Computed values

According to BEEF-vdW, triclinic Pd8 S1 Se7 (space group P1, no. 1) (remark: doubtful: the average over energy may be far from the value at the Fermi level itself, and can even change the other way) has a DOS near EF (about ±0.4 eV) of 0.404 states/eV per atom.

At the r²SCAN level, tetragonal Al5 Hf1 Mn2 (space group I4/mmm, no. 139) shows a DOS near EF (about ±0.4 eV) of 0.362 states/eV per atom and a maximum local spin moment of 2.573 μ_B.

According to r²SCAN, LaFeO3 (space group R-3c) (spins parallel) has a DOS near EF (about ±0.4 eV) of 0.188 states/eV per atom, a DOS spin polarization near EF of -29.80 % and a maximum local spin moment of 3.910 μ_B. In the lab, LaFeO3 (orthorhombic perovskite, Pnma) shows an ordered moment of 4.4 μB (for Fe, neutron diffraction).

At the LDA level, Ti2ZrMoS8 (space group P2/m) (-2.25% uniaxial strain along [100]) shows a DOS near EF (about ±0.4 eV) of 0.446 states/eV per atom and a maximum local spin moment of 0.001 μ_B.

At the GGA-PBEsol level, Y9Al3SO2 (space group P-3m1) shows a DOS near EF (about ±0.4 eV) of 0.593 states/eV per atom.

According to rev-vdW-DF2, hexagonal Cr3 La2 Si1 (space group P63/mmc, no. 194) (using the U2Cr3Si cell parameters) has a DOS near EF (about ±0.4 eV) of 1.170 states/eV per atom.

According to r²SCAN, tetragonal Ni3 Pt5 Si4 (space group I-42m, no. 121) (ordered, space group I-42m, 75% unlike pairs) has a DOS near EF (about ±0.4 eV) of 0.380 states/eV per atom.

At the rev-vdW-DF2 level, MoVTe4 (space group P-3m1) (+2% biaxial strain in the (0001) plane, other dimensions held) shows a DOS near EF (about ±0.4 eV) of 0.343 states/eV per atom, a DOS spin polarization near EF of -18.45 %, a maximum local spin moment of 0.890 μ_B, a total energy per atom referenced to zero strain of 8.501 meV atom⁻¹ and a mean in-plane normal stress in the tension-positive convention of 2.641 GPa.

At the r²SCAN level, trigonal Co2 Ir1 Zr3 (space group P-3m1, no. 164) (using the Ti3IrCo2 cell parameters) shows a DOS near EF (about ±0.4 eV) of 0.550 states/eV per atom, a DOS spin polarization near EF of 31.27 % and a maximum local spin moment of 1.317 μ_B.

According to LDA, tetragonal Hf1 O4 W1 (space group P4/nmm, no. 129) (under biaxial strain of -1% in the (001) plane) has a DOS near EF (about ±0.4 eV) of 0.713 states/eV per atom.

According to PBEsol+SOC, TaVPt2Se8 (space group P-1) has a DOS near EF (about ±0.4 eV) of 0.496 states/eV per atom, a maximum local spin moment of 1.534 μ_B and a max. abs. orbital moment on a single atom of 0.041 μ_B.

According to r2SCAN+rVV10, monoclinic Ce1 P4 Rh4 Y3 (space group C2, no. 5) (remark: doubtful: the average over energy may be far from the value at the Fermi level itself, and can even change the other way) has a DOS near EF (about ±0.4 eV) of 0.836 states/eV per atom.

At the r²SCAN level, monoclinic Hf1 N1 Ti4 (space group C2/c, no. 15) (under biaxial strain of +3.6% in the (010) plane) shows a DOS near EF (about ±0.4 eV) of 0.874 states/eV per atom, a total energy per atom referenced to zero strain of 26.67 meV atom⁻¹ and a mean in-plane normal stress in the tension-positive convention of 7.224 GPa.

At the vdW-DF2 level, MoPt2Al4 (space group R-3m) shows a DOS near EF (about ±0.4 eV) of 0.643 states/eV per atom.

According to r2SCAN+D3(BJ), triclinic C10H6Br2AgI4N2 (space group P-1, no. 2) (remark: doubtful: a missing or small moment may come from starting with too little spin, or none) has a DOS near EF (about ±0.4 eV) of 0.114 states/eV per atom.

According to rev-vdW-DF2, Hf3PtSe8 (space group P-3m1) (-4.5% biaxial strain in the (0001) plane) has a DOS near EF (about ±0.4 eV) of 0.189 states/eV per atom, a total energy per atom referenced to zero strain of 47.33 meV atom⁻¹ and a mean in-plane normal stress in the tension-positive convention of -6.988 GPa.

At the GGA-PBEsol level, cubic tin ditelluride (SnTe2) (space group Pa-3, no. 205) (under biaxial strain of +1.5% in the (111) plane) (remark: doubtful) shows a DOS near EF (about ±0.4 eV) of 0.552 states/eV per atom.

At the GFN1-xTB (tight binding) level, orthorhombic Hf1 S12 Se4 Ta1 W6 (space group Imm2, no. 44) shows a DOS near EF (about ±0.4 eV) of 0.275 states/eV per atom.

At the rev-vdW-DF2 level, rhombohedral Hf3 Se8 Ti1 (space group R-3m, no. 166) (P = 3 GPa) shows a DOS near EF (about ±0.4 eV) of 0.206 states/eV per atom.

According to mBEEF, UIn3 (space group Pm-3m) has a DOS near EF (about ±0.4 eV) of 0.651 states/eV per atom and a maximum local spin moment of 2.595 μ_B. Experimentally, it has an ordered moment of 1 μB (for U).

At the r²SCAN level, tetragonal Cu1 Mn1 Pt12 Ta2 (space group I4/mmm, no. 139) (under biaxial strain of +1% in the (001) plane, other dimensions fixed) shows a DOS near EF (about ±0.4 eV) of 0.585 states/eV per atom, a DOS spin polarization near EF of 4.54 % and a maximum local spin moment of 4.179 μ_B.

At the vdW-DF2 level, trigonal In1 Sb4 Te7 (space group P-3m1, no. 164) shows a DOS near EF (about ±0.4 eV) of 0.256 states/eV per atom.

According to LDA, KCoF3 (space group P4/mmm) has a DOS near EF (about ±0.4 eV) of 0.707 states/eV per atom and a maximum local spin moment of 2.496 μ_B. Measurements on KCoF3 (P4/mmm) find an ordered moment of 3.33 μB (powder, for Co, neutron diffraction).

At the PBEsol+SOC level, orthorhombic Ag1 Ni1 (space group Pmma, no. 51) (ferromagnetically ordered) shows a DOS near EF (about ±0.4 eV) of 1.509 states/eV per atom, a maximum local spin moment of 0.263 μ_B and a max. abs. orbital moment on a single atom of 0.037 μ_B.